Simulation summary

Task: estimate the GGA-PBE result for tetragonal tungsten trioxide (space group P4/ncc).
Answer: volume 14.2 Å³ per atom
When it is measured, the volume is 13.74 Å³/atom (diffraction).